Calculations on MgBa<sub>2</sub>As<sub>2</sub> in Cmc2<sub>1</sub> with r2SCAN0 yield a calculated smallest direct gap of 2.370 eV.

With DD-PBE0, we obtain for Ta<sub>3</sub>NaCs<sub>2</sub>O<sub>9</sub> in P-3m1 a calculated smallest direct gap of 3.309 eV.

Calculations on In4BAs3Sb2 in Cm (+1% biaxial strain in the (001) plane) with HSE06 hybrid DFT yield a calculated smallest direct gap of 0.203 eV.

Calculations on Mg2SnS4 in I-42m (+3.6% biaxial strain in the (100) plane) with GLLB-SC yield a calculated smallest direct gap of 4.462 eV. In the lab, unstrained Mg2SnS4 (orthorhombic, Pnma) shows a band gap of 2.05 eV (approximate).

With HSE06+D3(BJ), we obtain for HI<sub>3</sub> in P2<sub>1</sub>/m a calculated smallest direct gap of 1.277 eV and a median optical excitation energy of 4.639 eV.

With r2SCAN meta-GGA, we obtain for In7P5As2 in I-4m2 a calculated smallest direct gap of 0.721 eV.

With PBEsol+D3(BJ), we obtain for potassium sulfhydrate in Pmc2<sub>1</sub> a calculated smallest direct gap of 3.026 eV.

Calculations on C<sub>18</sub>H<sub>10</sub>F<sub>3</sub>NO<sub>6</sub>S<sub>4</sub> in P-1 with HSE06+D3(BJ) yield a calculated smallest direct gap of 1.794 eV.

With HSE06 hybrid DFT, we obtain for chalcopyrite cadmium germanium diarsenide (biaxial ε<sub>∥</sub> = +0.75%, (110) plane) a calculated smallest direct gap of 0.476 eV. When unstrained CdGeAs2 (I-42d) is measured, the band gap is 0.57 eV.

Calculations on C<sub>26</sub>H<sub>12</sub>F<sub>6</sub>N<sub>2</sub>S<sub>4</sub> in P-1 with r2SCANh yield a calculated smallest direct gap of 2.075 eV.

Calculations on Ge<sub>4</sub>RuP<sub>4</sub> in P1 (-1.5% uniaxial deformation along [100]) with B3LYP yield a calculated smallest direct gap of 2.551 eV.

With HSE06+D3(BJ), we obtain for C22H18O2 in P-1 a calculated smallest direct gap of 3.085 eV.

Calculations on Sn<sub>4</sub>S<sub>6</sub>SeTe in R3m (applied [11-20]–[0001] shear of +5.4%) with PBE0 yield a calculated smallest direct gap of 1.563 eV.

With evGW0@r2SCAN, we obtain for ZrHf<sub>3</sub>O<sub>8</sub> in Amm2 (biaxial ε<sub>∥</sub> = +2%, (001) plane) a calculated smallest direct gap of 6.034 eV.

Calculations on C<sub>6</sub>H<sub>5</sub>ClN<sub>2</sub>O<sub>2</sub> in Pc (under 1 GPa) with HSE06+D3(BJ) yield a calculated smallest direct gap of 2.380 eV.

Calculations on R-diniobium pentoxide in C2/m (biaxial ε<sub>∥</sub> = +1%, (010) plane) with r2SCAN meta-GGA yield a calculated smallest direct gap of 3.277 eV. When unstrained Nb2O5 (orthorhombic T-phase, Pbam) is measured, the band gap is 3.42 eV (powder, UV-vis spectroscopy).

Calculations on Cu<sub>2</sub>TlRbH<sub>4</sub> in F-43m with SCAN yield a calculated smallest direct gap of 1.536 eV.

Calculations on Ruddlesden-Popper distrontium titanate (+4.5% uniaxial deformation along [110]) with HSE03 yield a calculated smallest direct gap of 3.235 eV.

Calculations on MgZnO2 in C2/m (-1.5% biaxial strain in the (001) plane) with HSE06 hybrid DFT yield a calculated smallest direct gap of 4.160 eV. When MgZnO2 (alloy, P63mc) is measured, the band gap is 4.5 eV (film).

With N12-SX, we obtain for KAuCdS2 in P2/c (on the lattice of KAuCdSe2) a calculated smallest direct gap of 3.334 eV.

Calculations on C6H18B3Cl6N3Ge3 in R3c with HSE06+D3(BJ) yield a calculated smallest direct gap of 6.175 eV, a modulus of rigidity (Hill average) of 5.08 GPa, a Hill Young's modulus E<sub>H</sub> of 12.98 GPa, an elastic stiffness constant C<sub>11</sub> of 20.50 GPa, an elastic stiffness constant C<sub>12</sub> of 7.80 GPa and an elastic stiffness constant C<sub>13</sub> of 5.11 GPa.

With GW (G₀W₀@r2SCAN), we obtain for CdBeGeO<sub>4</sub> in I-4 a calculated smallest direct gap of 4.969 eV.

With r2SCAN meta-GGA, we obtain for NaCu3ZrSe2S2 in Cmm2 a calculated smallest direct gap of 1.953 eV.

With TPSSh, we obtain for CaBaTe<sub>2</sub> in P4/mmm (at the lattice parameters of BaSrTe<sub>2</sub>) a calculated smallest direct gap of 2.323 eV.

With HSE06+D3, we obtain for C5H4N2O3Se2 in P-1 (on the lattice of C5H4N2O3S2) a calculated smallest direct gap of 3.224 eV.

With GW (G₀W₀@r2SCAN), we obtain for Al<sub>4</sub>PAsSb<sub>2</sub> in Cm a calculated smallest direct gap of 1.797 eV.

With HSE06 hybrid DFT, we obtain for Ga2Al5P4As3 in R3m a calculated smallest direct gap of 2.592 eV.

Calculations on scandium oxide fluoride in R-3m with DD-RSH-CAM yield a calculated smallest direct gap of 8.259 eV.

With HSE06 hybrid DFT, we obtain for ZrMgTe<sub>2</sub> in P6<sub>3</sub>/mmc (under 1 GPa) a calculated smallest direct gap of 0.703 eV and a harmonic mean of the directional hole effective masses of 0.634 m0.

Calculations on trirutile-type Bi<sub>2</sub>MgO<sub>6</sub> (+3% [110] uniaxial strain, lateral dimensions fixed) with HSE06 hybrid DFT yield a calculated smallest direct gap of 0.899 eV. Measurements on unstrained Bi2MgO6 (P42/mnm) find a band gap of 1.8 eV (powder, optical band gap).

Calculations on Pb4Zn4Se7Te in P3m1 with vdW-DF3-opt1 (remark: doubtful: the gap is so narrow that the bands may be crossed or inverted) yield a calculated smallest direct gap of 0.589 eV.

Calculations on Sn<sub>2</sub>Sr<sub>3</sub>GeF<sub>18</sub> in R32 with HSE06 hybrid DFT yield a calculated smallest direct gap of 7.968 eV and a median optical excitation energy of 16.62 eV.